With Boltzmann equation in r2SCAN+U, we obtain for Y3CoO6 [Cmc21] (remark: without scattering by spins) a r2SCAN+U Boltzmann-transport phonon thermal conductivity anisotropy factor (highest/lowest direction) at T = 300 K of 1.73, a r2SCAN+U BTE phonon thermal conductivity κ_ph in the direction of poorest heat conduction at 300 K of 2.96 W/(m K) and an isotropically averaged lattice contribution to the thermal conductivity at 300 K (DFT+U, r2SCAN functional) of 3.78 W/(m K).

Calculations on BaCo3O14P4 [P21/c, monoclinic] with Boltzmann equation in r2SCAN+U (remark: without scattering by spins) yield a r2SCAN+U Boltzmann-transport phonon thermal conductivity anisotropy factor (highest/lowest direction) at T = 300 K of 1.34, a r2SCAN+U BTE phonon thermal conductivity κ_ph in the direction of poorest heat conduction at 300 K of 1.95 W/(m K) and an isotropically averaged lattice contribution to the thermal conductivity at 300 K (DFT+U, r2SCAN functional) of 2.30 W/(m K).

Calculations on GdMo4O16Rb5 [P2/m, monoclinic] with Boltzmann equation in r2SCAN+U (remark: without scattering by spins) yield a r2SCAN+U Boltzmann-transport phonon thermal conductivity anisotropy factor (highest/lowest direction) at T = 300 K of 1.09, a r2SCAN+U BTE phonon thermal conductivity κ_ph in the direction of poorest heat conduction at 300 K of 0.65 W/(m K), an average lattice thermal conductivity at 300 K from the Boltzmann transport equation with r2SCAN+U of 0.69 W/(m K) and an average κ_lat (r2SCAN+U, 300 K, grain size 20 nm) of 0.601 W/(m K).

Calculations on spinel GeNi2O4 with Boltzmann equation in r2SCAN+U (remark: without scattering by spins) yield a r2SCAN+U Boltzmann-transport phonon thermal conductivity anisotropy factor (highest/lowest direction) at T = 300 K of 1.00, a r2SCAN+U BTE phonon thermal conductivity κ_ph in the direction of poorest heat conduction at 300 K of 37.18 W/(m K) and an isotropically averaged lattice contribution to the thermal conductivity at 300 K (DFT+U, r2SCAN functional) of 37.2 W/(m K).

Calculations on Ni3(AsO4)2 [Cmce] with Boltzmann equation in r2SCAN+U (remark: without scattering by spins) yield a r2SCAN+U Boltzmann-transport phonon thermal conductivity anisotropy factor (highest/lowest direction) at T = 300 K of 1.28, a r2SCAN+U BTE phonon thermal conductivity κ_ph in the direction of poorest heat conduction at 300 K of 12.99 W/(m K), an average lattice thermal conductivity at 300 K from the Boltzmann transport equation with r2SCAN+U of 14.83 W/(m K) and an average κ_lat (r2SCAN+U, 300 K, grain size 20 nm) of 4.3 W/(m K).

With Boltzmann equation in r2SCAN+U, we obtain for Cr2O8SeSn [Cmmm, orthorhombic] (remark: without scattering by spins) a r2SCAN+U Boltzmann-transport phonon thermal conductivity anisotropy factor (highest/lowest direction) at T = 300 K of 2.02, a r2SCAN+U BTE phonon thermal conductivity κ_ph in the direction of poorest heat conduction at 300 K of 18.38 W/(m K) and an isotropically averaged lattice contribution to the thermal conductivity at 300 K (DFT+U, r2SCAN functional) of 27.8 W/(m K).

Calculations on Al2MnO4 spinel [Fd-3m, cubic] with Boltzmann equation in r2SCAN+U (remark: without scattering by spins) yield a r2SCAN+U Boltzmann-transport phonon thermal conductivity anisotropy factor (highest/lowest direction) at T = 300 K of 1.00, a lowest directional κ_L at 300 K (r²SCAN+U) of 18.74 W/(m K) and an average lattice thermal conductivity at 300 K from the Boltzmann transport equation with r2SCAN+U of 18.74 W/(m K).

With Boltzmann equation in r2SCAN+U, we obtain for BaCr2O6 [Cmcm, orthorhombic] (remark: without scattering by spins) a r2SCAN+U Boltzmann-transport phonon thermal conductivity anisotropy factor (highest/lowest direction) at T = 300 K of 4.62, a r2SCAN+U BTE phonon thermal conductivity κ_ph in the direction of poorest heat conduction at 300 K of 0.82 W/(m K) and an isotropically averaged lattice contribution to the thermal conductivity at 300 K (DFT+U, r2SCAN functional) of 1.91 W/(m K).

With Boltzmann equation in r2SCAN+U, we obtain for Gd2O15W4 [P21/c, monoclinic] (remark: without scattering by spins) a r2SCAN+U Boltzmann-transport phonon thermal conductivity anisotropy factor (highest/lowest direction) at T = 300 K of 1.45, a r2SCAN+U BTE phonon thermal conductivity κ_ph in the direction of poorest heat conduction at 300 K of 0.81 W/(m K), an average lattice thermal conductivity at 300 K from the Boltzmann transport equation with r2SCAN+U of 1.04 W/(m K) and an average κ_lat (r2SCAN+U, 300 K, grain size 20 nm) of 0.732 W/(m K).

Calculations on trirutile Cr2O6W with Boltzmann equation in r2SCAN+U (remark: without scattering by spins) yield a r2SCAN+U Boltzmann-transport phonon thermal conductivity anisotropy factor (highest/lowest direction) at T = 300 K of 1.09, a r2SCAN+U BTE phonon thermal conductivity κ_ph in the direction of poorest heat conduction at 300 K of 25.87 W/(m K) and an isotropically averaged lattice contribution to the thermal conductivity at 300 K (DFT+U, r2SCAN functional) of 26.6 W/(m K).

Calculations on Cu2O3 [R-3c, rhombohedral] with Boltzmann equation in r2SCAN+U (remark: without scattering by spins) yield a r2SCAN+U Boltzmann-transport phonon thermal conductivity anisotropy factor (highest/lowest direction) at T = 300 K of 1.15, a r2SCAN+U BTE phonon thermal conductivity κ_ph in the direction of poorest heat conduction at 300 K of 30.66 W/(m K) and an average lattice thermal conductivity at 300 K from the Boltzmann transport equation with r2SCAN+U of 32.20 W/(m K).

Calculations on CoFe4O8Zn [F-43m, cubic] with Boltzmann equation in r2SCAN+U (remark: without scattering by spins) yield a r2SCAN+U Boltzmann-transport phonon thermal conductivity anisotropy factor (highest/lowest direction) at T = 300 K of 1.00, a r2SCAN+U BTE phonon thermal conductivity κ_ph in the direction of poorest heat conduction at 300 K of 21.39 W/(m K), an average lattice thermal conductivity at 300 K from the Boltzmann transport equation with r2SCAN+U of 21.39 W/(m K) and an average κ_lat (r2SCAN+U, 300 K, grain size 50 nm) of 6.6 W/(m K).

Calculations on SrZnV(PO4)2 [P-1] with Boltzmann equation in r2SCAN+U (remark: without scattering by spins) yield a r2SCAN+U Boltzmann-transport phonon thermal conductivity anisotropy factor (highest/lowest direction) at T = 300 K of 1.52, a r2SCAN+U BTE phonon thermal conductivity κ_ph in the direction of poorest heat conduction at 300 K of 2.55 W/(m K) and an isotropically averaged lattice contribution to the thermal conductivity at 300 K (DFT+U, r2SCAN functional) of 3.19 W/(m K).

Calculations on Mn3O4 [I41/amd, tetragonal] with Boltzmann equation in r2SCAN+U (remark: without scattering by spins) yield a r2SCAN+U Boltzmann-transport phonon thermal conductivity anisotropy factor (highest/lowest direction) at T = 300 K of 1.86, a r2SCAN+U BTE phonon thermal conductivity κ_ph in the direction of poorest heat conduction at 300 K of 8.44 W/(m K) and an isotropically averaged lattice contribution to the thermal conductivity at 300 K (DFT+U, r2SCAN functional) of 13.27 W/(m K). Measurements on it find a thermal conductivity of 7.23 W/(m K) (ceramic, 310.9 K, bulk density 4.21 g/cm3, not fully dense).

With Boltzmann equation in r2SCAN+U, we obtain for CoFe8O16Zn3 [P-4m2, tetragonal] (remark: without scattering by spins) a r2SCAN+U Boltzmann-transport phonon thermal conductivity anisotropy factor (highest/lowest direction) at T = 300 K of 1.00, a r2SCAN+U BTE phonon thermal conductivity κ_ph in the direction of poorest heat conduction at 300 K of 19.70 W/(m K) and an isotropically averaged lattice contribution to the thermal conductivity at 300 K (DFT+U, r2SCAN functional) of 19.7 W/(m K).

With Boltzmann equation in r2SCAN+U, we obtain for AlMoO3 [P21/c, monoclinic] (remark: without scattering by spins) a r2SCAN+U Boltzmann-transport phonon thermal conductivity anisotropy factor (highest/lowest direction) at T = 300 K of 1.31, a r2SCAN+U BTE phonon thermal conductivity κ_ph in the direction of poorest heat conduction at 300 K of 11.05 W/(m K) and an average lattice thermal conductivity at 300 K from the Boltzmann transport equation with r2SCAN+U of 12.80 W/(m K).

With Boltzmann equation in r2SCAN+U, we obtain for zinc-blende CoO [F-43m] (remark: without scattering by spins) a r2SCAN+U Boltzmann-transport phonon thermal conductivity anisotropy factor (highest/lowest direction) at T = 300 K of 1.00, a r2SCAN+U BTE phonon thermal conductivity κ_ph in the direction of poorest heat conduction at 300 K of 73.71 W/(m K) and an average lattice thermal conductivity at 300 K from the Boltzmann transport equation with r2SCAN+U of 73.71 W/(m K).

With Boltzmann equation in r2SCAN+U, we obtain for Cu2CoB2O6 [P21/c] (remark: without scattering by spins) a r2SCAN+U Boltzmann-transport phonon thermal conductivity anisotropy factor (highest/lowest direction) at T = 300 K of 2.08, a r2SCAN+U BTE phonon thermal conductivity κ_ph in the direction of poorest heat conduction at 300 K of 2.60 W/(m K) and an average κ_lat (r2SCAN+U, 300 K, grain size 50 nm) of 2.7 W/(m K).

Calculations on HfO4V [C2/m, monoclinic] with Boltzmann equation in r2SCAN+U (remark: without scattering by spins) yield a r2SCAN+U Boltzmann-transport phonon thermal conductivity anisotropy factor (highest/lowest direction) at T = 300 K of 1.75, a r2SCAN+U BTE phonon thermal conductivity κ_ph in the direction of poorest heat conduction at 300 K of 5.59 W/(m K), an average lattice thermal conductivity at 300 K from the Boltzmann transport equation with r2SCAN+U of 7.46 W/(m K) and an average κ_lat (r2SCAN+U, 300 K, grain size 20 nm) of 2.98 W/(m K).

With Boltzmann equation in r2SCAN+U, we obtain for monoclinic Gd2MoO6 (remark: without scattering by spins) a r2SCAN+U Boltzmann-transport phonon thermal conductivity anisotropy factor (highest/lowest direction) at T = 300 K of 1.42, a r2SCAN+U BTE phonon thermal conductivity κ_ph in the direction of poorest heat conduction at 300 K of 2.32 W/(m K), an average lattice thermal conductivity at 300 K from the Boltzmann transport equation with r2SCAN+U of 2.70 W/(m K) and an average κ_lat (r2SCAN+U, 300 K, grain size 50 nm) of 1.9 W/(m K).

Calculations on Ga2NiO4 [Imma, orthorhombic] with Boltzmann equation in r2SCAN+U (remark: without scattering by spins) yield a r2SCAN+U Boltzmann-transport phonon thermal conductivity anisotropy factor (highest/lowest direction) at T = 300 K of 1.04, a r2SCAN+U BTE phonon thermal conductivity κ_ph in the direction of poorest heat conduction at 300 K of 35.39 W/(m K) and an isotropically averaged lattice contribution to the thermal conductivity at 300 K (DFT+U, r2SCAN functional) of 36.0 W/(m K). Experiment gives Ga2NiO4 (alloy, Fd-3m) a thermal conductivity of 4 W/(m K) (film, 40 nm, 295 K, time-domain thermoreflectance).

With Boltzmann equation in r2SCAN+U, we obtain for B2Ni4O25S6 [P-3, trigonal] (remark: without scattering by spins) a r2SCAN+U Boltzmann-transport phonon thermal conductivity anisotropy factor (highest/lowest direction) at T = 300 K of 1.00, a r2SCAN+U BTE phonon thermal conductivity κ_ph in the direction of poorest heat conduction at 300 K of 4.19 W/(m K) and an isotropically averaged lattice contribution to the thermal conductivity at 300 K (DFT+U, r2SCAN functional) of 4.19 W/(m K).

With Boltzmann equation in r2SCAN+U, we obtain for BaCu2O10PtSr2Y2 [Cm, monoclinic] (remark: without scattering by spins) a r2SCAN+U Boltzmann-transport phonon thermal conductivity anisotropy factor (highest/lowest direction) at T = 300 K of 1.49, a r2SCAN+U BTE phonon thermal conductivity κ_ph in the direction of poorest heat conduction at 300 K of 1.74 W/(m K) and an isotropically averaged lattice contribution to the thermal conductivity at 300 K (DFT+U, r2SCAN functional) of 2.29 W/(m K).

Calculations on V2SiO4 [Fd-3m] with Boltzmann equation in r2SCAN+U (remark: without scattering by spins) yield a r2SCAN+U Boltzmann-transport phonon thermal conductivity anisotropy factor (highest/lowest direction) at T = 300 K of 1.00, a lowest directional κ_L at 300 K (r²SCAN+U) of 39.6 W/(m K) and an average lattice thermal conductivity at 300 K from the Boltzmann transport equation with r2SCAN+U of 39.59 W/(m K).

Calculations on Ti2V4O9 [P-3c1] with Boltzmann equation in r2SCAN+U (remark: without scattering by spins) yield a r2SCAN+U Boltzmann-transport phonon thermal conductivity anisotropy factor (highest/lowest direction) at T = 300 K of 1.10, a r2SCAN+U BTE phonon thermal conductivity κ_ph in the direction of poorest heat conduction at 300 K of 14.10 W/(m K), an average lattice thermal conductivity at 300 K from the Boltzmann transport equation with r2SCAN+U of 15.04 W/(m K) and an average κ_lat (r2SCAN+U, 300 K, grain size 50 nm) of 6.9 W/(m K).

Calculations on CrO3V [R3c, rhombohedral] with Boltzmann equation in r2SCAN+U (remark: without scattering by spins) yield a r2SCAN+U Boltzmann-transport phonon thermal conductivity anisotropy factor (highest/lowest direction) at T = 300 K of 1.10, a r2SCAN+U BTE phonon thermal conductivity κ_ph in the direction of poorest heat conduction at 300 K of 28.06 W/(m K), an average lattice thermal conductivity at 300 K from the Boltzmann transport equation with r2SCAN+U of 29.00 W/(m K) and an average κ_lat (r2SCAN+U, 300 K, grain size 50 nm) of 13.0 W/(m K).

Calculations on BrMnO2Sr [Cmcm, orthorhombic] with Boltzmann equation in r2SCAN+U (remark: without scattering by spins) yield a r2SCAN+U Boltzmann-transport phonon thermal conductivity anisotropy factor (highest/lowest direction) at T = 300 K of 6.42, a r2SCAN+U BTE phonon thermal conductivity κ_ph in the direction of poorest heat conduction at 300 K of 1.31 W/(m K) and an isotropically averaged lattice contribution to the thermal conductivity at 300 K (DFT+U, r2SCAN functional) of 4.39 W/(m K).

Calculations on O3SiV [C2/c, monoclinic] with Boltzmann equation in r2SCAN+U (remark: without scattering by spins) yield a r2SCAN+U Boltzmann-transport phonon thermal conductivity anisotropy factor (highest/lowest direction) at T = 300 K of 1.55, a r2SCAN+U BTE phonon thermal conductivity κ_ph in the direction of poorest heat conduction at 300 K of 16.81 W/(m K) and an isotropically averaged lattice contribution to the thermal conductivity at 300 K (DFT+U, r2SCAN functional) of 20.0 W/(m K).

Calculations on NiO [Fm-3m, cubic] with Boltzmann equation in r2SCAN+U (remark: without scattering by spins) yield a r2SCAN+U Boltzmann-transport phonon thermal conductivity anisotropy factor (highest/lowest direction) at T = 300 K of 1.00, a r2SCAN+U BTE phonon thermal conductivity κ_ph in the direction of poorest heat conduction at 300 K of 41.94 W/(m K) and an isotropically averaged lattice contribution to the thermal conductivity at 300 K (DFT+U, r2SCAN functional) of 41.94 W/(m K). In experiments on it, the thermal conductivity is 0.4 W/(cm K) (273 K).

With Boltzmann equation in r2SCAN+U, we obtain for calcite-type VBO3 [R-3c] (remark: without scattering by spins) a r2SCAN+U Boltzmann-transport phonon thermal conductivity anisotropy factor (highest/lowest direction) at T = 300 K of 1.04, a r2SCAN+U BTE phonon thermal conductivity κ_ph in the direction of poorest heat conduction at 300 K of 31.18 W/(m K) and an average lattice thermal conductivity at 300 K from the Boltzmann transport equation with r2SCAN+U of 32.11 W/(m K).

Calculations on double perovskite Ca2CoO6Te with Boltzmann equation in r2SCAN+U (remark: without scattering by spins) yield a r2SCAN+U Boltzmann-transport phonon thermal conductivity anisotropy factor (highest/lowest direction) at T = 300 K of 1.17, a r2SCAN+U BTE phonon thermal conductivity κ_ph in the direction of poorest heat conduction at 300 K of 4.81 W/(m K) and an isotropically averaged lattice contribution to the thermal conductivity at 300 K (DFT+U, r2SCAN functional) of 5.10 W/(m K).

Calculations on Li3Ni5O10 [P1, triclinic] with Boltzmann equation in r2SCAN+U (remark: without scattering by spins) yield a r2SCAN+U Boltzmann-transport phonon thermal conductivity anisotropy factor (highest/lowest direction) at T = 300 K of 4.97, a r2SCAN+U BTE phonon thermal conductivity κ_ph in the direction of poorest heat conduction at 300 K of 2.70 W/(m K), an average lattice thermal conductivity at 300 K from the Boltzmann transport equation with r2SCAN+U of 9.48 W/(m K) and an average κ_lat (r2SCAN+U, 300 K, grain size 50 nm) of 5.9 W/(m K).